Computed values

At the BEEF-vdW level, a neutral N-on-C antisite in trigonal Nb4Hf2CN5 in P3m1, No. 156 (48-site supercell) shows a density of states within about 0.4 eV of the Fermi level of 0.313 states/eV per atom.

According to r²SCAN, a Tl dopant on an In site (next to 4 In and 3 Ni) in rhombohedral In14Ni3Pd3 in R3m, No. 160 (sublattice concentration 1/28) has a lattice constant a of 13.24 Å, a lattice constant c of 8.088 Å, a mean distance from the doped site to its 7 nearest neighbours of 2.925 Å and a change in volume per atom of 0.379 %.

According to HSE, a P dopant on a Sb site (4-fold site) in trigonal Cu2Mg2Ba3Sb4 in P-3m1, No. 164 (sublattice concentration 1/16) has a computed widest gap near the Fermi level of 0.685 eV and a computed gap between filled and empty levels of 0.685 eV.

According to HSE, a Hg dopant on a Zn site in rhombohedral Zn2RbBO3Br2 in R32, No. 155 (sublattice concentration 1/8) has a computed widest gap near the Fermi level of 4.621 eV and a computed gap between filled and empty levels of 4.621 eV. Experiment gives undoped Zn2RbBO3Br2 (R32) an optical gap of 5.79 eV (UV absorption edge).

According to MS1, a Zr dopant on a Fe site (next to 8 Fe) in D03 GaFe3 (sublattice concentration 1/24) (remark: doubtful: the cells may be in different spin or electronic states, so their differences needn't come from the stated change) has a density of states within about 0.4 eV of the Fermi level of 0.713 states/eV per atom and a spin polarisation near the Fermi level of -44.46 %.

According to WC, the (001) surface of Ba2SnTe3 in C2/c (4.5 Å film) has an ionization potential of 3.61 eV.

At the r2SCAN+rVV10 level, a (101)-oriented tetragonal PdS surface in P4_2/mmc, No. 131 (d_slab = 6.0 Å) shows a surface energy of 0.87 J/m².

At the HSE level, monoclinic Al2GaIn3As6 in Cm, No. 8 shows a computed widest gap near the Fermi level of 1.150 eV and a computed gap between filled and empty levels of 1.150 eV.

According to GGA-PBEsol, a neutral Ba self-interstitial in tetragonal Ga4Pd3Ba in P4/mmm, No. 123 (32-site supercell) has a density of states within about 0.4 eV of the Fermi level of 0.461 states/eV per atom.

According to optPBE-vdW, a (10-10)-oriented hexagonal SnNiY surface in P-62m, No. 189 (d_slab = 12.5 Å) has a computed band gap of 0.00 eV.

According to DFT-LDA, a Ga dopant on an As site in hexagonal SnAu2Ba2As in P-6m2, No. 187 (sublattice concentration 1/4) has a density of states within about 0.4 eV of the Fermi level of 0.569 states/eV per atom.

According to r2SCAN+D4, Br substituting for Te in Zn4Se3Te in Pmm2 (1 in 4) has a substitution energy of 0.59 eV.

According to HSE, a Sr dopant on a La site in tetragonal In8AuLa2 in P4/mmm, No. 123 (sublattice concentration 1/8) has a density of states within about 0.4 eV of the Fermi level of 0.366 states/eV per atom.

At the r²SCAN level, a (10-10)-oriented trigonal AlCr2 surface in P-3m1, No. 164 (d_slab = 7.0 Å) shows a work function of 3.88 eV.

At the GGA-PBEsol level, the (100) surface of Lu2Ni2In in P4/mbm (3.6 Å film) shows a density of states within about 0.2 eV of the Fermi level of 0.647 states/eV per atom.

At the GGA-PBEsol level, orthorhombic Ga2In2PSb3 in Amm2, No. 38 shows a shear modulus (Hill average) of 24.97 GPa, a Young's modulus (Hill average) of 64.37 GPa, a Poisson's ratio (Hill average) of 0.289, a Vickers hardness (empirical estimate) of 3.770 GPa, a longitudinal speed of sound in a polycrystal of 3.930 km/s and a transverse speed of sound in a polycrystal of 2.142 km/s.

According to r2SCAN+SOC, a neutral Bi self-interstitial in tetragonal BiZrSc in I4/mmm, No. 139 (30-atom host supercell, chemical potentials taken from the elemental phases) has a defect formation energy of 2.71 eV.

According to HSE, a (001)-oriented cubic InIr4Se8 surface in F-43m, No. 216 (d_slab = 10.6 Å) has a work function of 5.56 eV.

According to HSE, the (110) surface of SrCa2Al in P4mm (5.4 Å film) (remark: doubtful) has a density of states within about 0.2 eV of the Fermi level of 0.750 states/eV per atom.

At the r2SCAN+SOC level, monoclinic Zn3AlAu2Sc3 in Cm, No. 8 (remark: doubtful: the cell and its end members may not have kept one structure) shows an energy of mixing from Sc3Au2Zn4 and Sc3Au2Al4 in the C2/m structure of -12.59 meV/atom.

According to HSE, tetragonal Fe2CdO4 in I4_1/amd, No. 141 has a computed widest gap near the Fermi level of 3.020 eV, a computed gap between filled and empty levels of 3.020 eV and a largest spin moment on one atom of 4.184 μB. Experimentally, Fe2CdO4 (Fd-3m) has a band gap of 2.3 eV (n-type electrode).

According to PET-OMat-S (machine-learned potential), the (110) surface of Ca5Mg4Y in P4/mmm (8.2 Å film) has a surface energy of 0.50 J/m².

According to mBEEF, tetragonal Co8Ru2ZrHf in P-4m2, No. 115 (remark: doubtful: it includes the strain energy of another functional's geometry) has an energy of mixing from ZrRuCo4 and HfRuCo4 in the F-43m structure of 0.119 meV/atom.

According to GGA-PBEsol, monoclinic Pt3Ir4Fe2 in C2/m, No. 12 (remark: not the ground state) has a mean distance from Ir to its 12 nearest neighbours of 2.693 Å.